Simulation summary

With rev-vdW-DF2, we obtain for Al substituting for Sn in SnSi7 (P21/m) (1 in 8) a N(E) within ~0.4 eV of EF of 0.117 states/eV per atom.
With r²SCAN, we obtain for the point defect Fe_Si in A15 trichromium silicide (25% Fe-doped) a N(E) within ~0.4 eV of EF of 0.695 states/eV per atom, a spin polarization ratio near the Fermi energy of 1.38 %, a net spin magnetisation per cell of 3.78 μB and a largest local magnetic moment (spin contribution) of 2.593 μB.
Calculations on a neutral S-on-Se antisite (site 3 of 4) in a sheet of Sn3GeS4Se4 (36-atom cell, from the pure elements) with HSE06 yield a formation energy of -0.10 eV.
With PBEsol, we obtain for Ti5Sb (Cmmm, #65) a N(E) within ~0.2 eV of EF of 1.166 states/eV per atom, a Hill-averaged shear modulus GH of 52.01 GPa, a polycrystalline Young's modulus (Hill) of 136.8 GPa, an isotropic Poisson ratio (VRH) of 0.315, a polycrystalline longitudinal sound velocity of 5.742 km s⁻¹ and a transverse acoustic velocity vT in polycrystalline form of 2.986 km s⁻¹.
With HSE12, we obtain for HfWPd2Si2 (Pmn21, #31) a mean atomic volume of 15.0 Å^3/atom.
With HSE06, we obtain for Zn4Ge4SiAs7 (C2, #5) (well-separated dopants) (remark: doubtful: it includes the strain energy of another functional's geometry) a pair association energy (negative favors association) of -0.058 eV.
With r2SCAN+SOC, we obtain for ZnPb3Se4 (Pm-3m, #221) (remark: doubtful: the cell and its end members may not have kept one structure) an energy of mixing ΔE_mix (reference states: PbSe and ZnSe, both in space group Fm-3m) of 118.7 meV atom⁻¹.
With r²SCAN, we obtain for a (110)-oriented Fr2Se surface (Fm-3m, #225) (t_film = 6.0 Å) a conduction band minimum below the vacuum level of 1.25 eV.
Calculations on KZnP (P63/mmc, #194) with PBEsol+D3(BJ) yield a mean atomic volume of 22.7 Å^3/atom. Experimentally, KZnP (P63/mmc) has a volume of 24.48 Å³/atom (diffraction).
With r²SCAN, we obtain for a (100)-oriented MoFeRhNi surface (I-4m2, #119) (t_film = 7.3 Å) (remark: doubtful) a net spin moment of 0.59 μB per atom.
With HSE06, we obtain for Lu5Sc3C6 (P1, #1) a mean interatomic distance between lutetium and its 3 nearest neighbouring atoms of 2.355 Å.
With MS-PBEl, we obtain for the point defect Ga_Si (next to 6 Cr and 4 Si) in Cr3Si4 (I4/mmm, #139) (1 out of 20) a N(E) within ~0.4 eV of EF of 0.348 states/eV per atom.
With PBEsol, we obtain for a (101)-oriented TiAu2 surface (I4/mmm, #139) (t_film = 9.5 Å) a computed bandgap energy of 0.00 eV.
Calculations on the point defect Pb_In (site 3 of 5) in In5P2Sb3 (Cm, #8) (1 out of 15) with r2SCAN+rVV10 yield an energy of substitution of 1.10 eV.
Calculations on the point defect Ta_Hf^0 in a sheet of HfZrTaSe6 (simulation box of 36 atoms) with LDA yield a work function φ of 5.42 eV.
Calculations on a (100)-oriented V5Pd surface (C2/m, #12) (t_film = 8.9 Å) with HSE06 (remark: doubtful: it includes the strain energy of another functional's geometry) yield a specific surface energy of 2.98 J/m².
With TASK, we obtain for Zn substituting for Nb in ilmenite-type LiNbO3 (R-3) (12.5% Zn) a net spin magnetisation per cell of 2.998 μB and a largest local magnetic moment (spin contribution) of 0.577 μB.
With rVV10, we obtain for TiCr2S6 (C2/m) a mean atomic volume of 18.2 Å^3/atom.
Calculations on a (001)-oriented Au4Cu2Zn3 surface (C2/m, #12) (t_film = 5.9 Å) with BEEF-vdW (remark: doubtful: it includes the strain energy of another functional's geometry) yield a specific surface energy of 0.74 J/m².
Calculations on ScIn2Te4 (Imma, #74) with r²SCAN yield a lattice constant a of 8.612 Å, a b-axis lattice constant of 8.740 Å, a c of 12.55 Å, a volumetric mass density of 5.519 g/cc, a mean nearest-neighbour (NN) spacing of 2.893 Å and a mean interatomic distance between indium and its 4 nearest neighbouring atoms of 2.937 Å.
Calculations on the (010) surface of Ga2NP (Cm) (3.5 Å film) with r2SCAN+rVV10 yield a conduction band minimum below the vacuum level of 3.14 eV.
With MACE-MPA-0 (machine-learned potential), we obtain for LiSr4TaNb2O12 (I4/mmm, #139) an E_form of -2.96 eV/atom.
With HSE06, we obtain for the (100) surface of CoSn2 (I4/mcm) (6.3 Å film) a computed bandgap energy of 0.00 eV.
With DD-RSH-CAM, we obtain for the point defect V_O^0 in SrScPO (Pmc21, #26) (simulation box of 32 atoms) (remark: doubtful) a computed widest band gap in the vicinity of the Fermi level of 1.690 eV.